Ag5Fe2F12 [C2/m] by r²SCAN+U → shear modulus 11.8 GPa, Young's modulus 33.2 GPa, Poisson ratio 0.40, density 5.31 g/cm³, hydrostatic bulk modulus 51.4 GPa, universal anisotropy index 3.3
CdIn4I6 [P4/mnc] by r²SCAN+rVV10 → volume 36 Å³ per atom; vs experiment: volume 36.39 Å³/atom (diffraction)